La2Si2O7 (lanthanum pyrosilicate) (P1, #1), calculated at 600 K
functional: r²SCAN
lattice thermal conductivity (κl) along [100]: 1.5 W/m·K
phonon thermal conductivity along b: 1.3 W/m·K
c-axis lattice thermal conductivity: 1.1 W/m·K

LaBiCu2O2S2 (P4mm)
functional: r²SCAN
remark: signs depend on the cell's orientation
electronic EO coefficient r51^el: -4.26 pm/V
electronic EO coefficient r13^el: -3.70 pm/V
electronic EO coefficient r33^el: 3.09 pm/V

Cu2 S3 Si1 (Cmc21, #36)
functional: r²SCAN
remark: signs depend on the cell's orientation
piezo constant e15: -0.03 C/m²
piezo constant e24: 0.05 C/m²
piezo constant e31: -0.06 C/m²
piezo constant e32: -0.15 C/m²
piezo constant e33: -0.11 C/m²

scandium iron carbide (Sc3FeC4) (Immm, #71)
functional: r²SCAN
V/N: 11.2 A^3/atom
observed: volume = 11.16 Å³/atom (293 K, diffraction)